DFT results

Formula	Symmetry	System	Theory	Result	measured
Ag2BaS4Sn	I222, no. 23	-	HSE06+D3	energy of formation -0.93 eV per atom	-
AuSe	C2/m, no. 12	-	DFT (r2SCAN)	volume 24.9 Å³ per atom	volume 23.02 Å³/atom (diffraction)
Ga2S4Sr	Fddd, no. 70	-	r2SCAN+rVV10	lattice constant a 12.203 Å; lattice constant b 20.492 Å; lattice constant c 20.821 Å	a = 12.222, b = 20.501, c = 20.843 Å (orthorhombic layered, single crystal, 293 K, Fddd setting, single-crystal XRD, on the paper's own axes)
Na7Co2O6	C2/c	on the r2SCAN structure	HISS	theoretical least direct gap 2.24 eV	-
ilmenite FeTiO3	R-3	-	PBE+D3	lattice constant a 5.054 Å; lattice constant c 13.954 Å	a = 5.08, c = 14.08 Å (ilmenite)
S4Tl3V	I-43m, no. 217	-	revPBE	volume 30.2 Å³ per atom	volume 26.41 Å³/atom (diffraction)
Ag2GeS3	Cmc21	-	HSEsol	energy of formation -0.31 eV per atom	formation enthalpy -198 kJ/mol (298 K, EMF)
Bi7F11O5	C2, no. 5	with r2SCAN cell and atomic positions	G0W0 from r2SCAN	theoretical band gap 6.03 eV	band gap 4.05 eV (UV-vis diffuse reflectance)
eulytine-type Bi4Ge3O12	-	-	vdW-DF2	elastic constant C33 104 GPa; elastic constant C44 36.3 GPa; elastic constant C66 36.3 GPa	C44 43.6 GPa (single crystal, 298 K)
β-Cl4Se	-	-	DFT (r2SCAN)	lattice constant a 16.797 Å; lattice constant b 10.136 Å; lattice constant c 15.135 Å; cell angle β 116.69 degrees	-
tetragonal CsO2	I4/mmm, no. 139	-	vdW-DF2	volume 24.9 Å³ per atom	volume 24.55 Å³/atom (diffraction)
KSb	P21/c	-	DFT (r2SCAN)	lattice constant a 7.231 Å; lattice constant b 6.997 Å; lattice constant c 13.485 Å; cell angle β 114.93 degrees	a = 7.156, b = 6.917, c = 13.355 Å (diffraction, on the paper's own axes)